Calculated properties

Crystal  Symmetry  expt.  Method  Mean atomic volume [A^3/atom]
KAg2HfCl8  P-1  -  r2SCAN+rVV10  25.6
Zn4RhNi15  P4/mmm, #123  -  r²SCAN  11.1
C26H38N6S2  P-1  -  r2SCAN+rVV10  8.7
In21Pd10La4  C2/m, #12  volume = 21.19 Å³/atom (diffraction)  r²SCAN  21.8
Pd2NpNaP2  P-3m1, #164  -  r²SCAN  19.6
Ga8Rh3Yb3  Immm, #71  -  r²SCAN  17.8
ReFr2I6  Fm-3m, #225  -  r2SCAN+rVV10  42.1
K2SH2Se  Pm, #6  -  r²SCAN  24.5
FrAsO2  Pbcm, #57  -  r²SCAN  24.4
V3SnS6  P6_3/mcm, #193  -  r²SCAN  19.7
C12H6O3  C2/c  volume = 10.12 Å³/atom (200 K, diffraction)  r2SCAN+rVV10  9.6
PuNpTl2S4  P2/m, #10  -  r2SCAN+rVV10  27.0
NiTeF2  R-3m, #166  -  r2SCAN+U+rVV10  18.6
Sc3HfGeSi7  Pmm2  -  r²SCAN  16.8
Nb3Hf2P2  C2/m, #12  -  r²SCAN  17.3
TlRb2Sb  P2_1/m, #11  -  r2SCAN+rVV10  43.1